## LaRhAu2 (I4/mmm, #139)
LDA results
V/N: 18.8 Å³/atom

## wurtzite-stannite copper zinc silicon sulfide, +0.75% uniaxial deformation along [001]
AM05 results
V/N: 17.8 Å³/atom
lab value: unstrained Cu2ZnSiS4 (Pmn21): volume 18.26 Å³/atom (296 K, diffraction)

## MgBiO3 (R-3, #148), under biaxial strain of +2% in the (10-10) plane
BEEF-vdW results
V/N: 14.5 Å³/atom

## PtCu2Al (P4/mmm, #123)
r2SCAN results
V/N: 13.0 Å³/atom

## C2GeSi7 (Imm2, #44)
rev-vdW-DF2 results
V/N: 16.3 Å³/atom

## Ba2SrAs2O8 (R-3m)
PBEsol results
V/N: 15.0 Å³/atom

## Pd3SnSe5 (R3, #146)
MACE-MPA-0 (machine-learned potential) results
V/N: 20.7 Å³/atom

## Ca2Pt2Ga (C2/m, #12)
r2SCAN results
V/N: 21.1 Å³/atom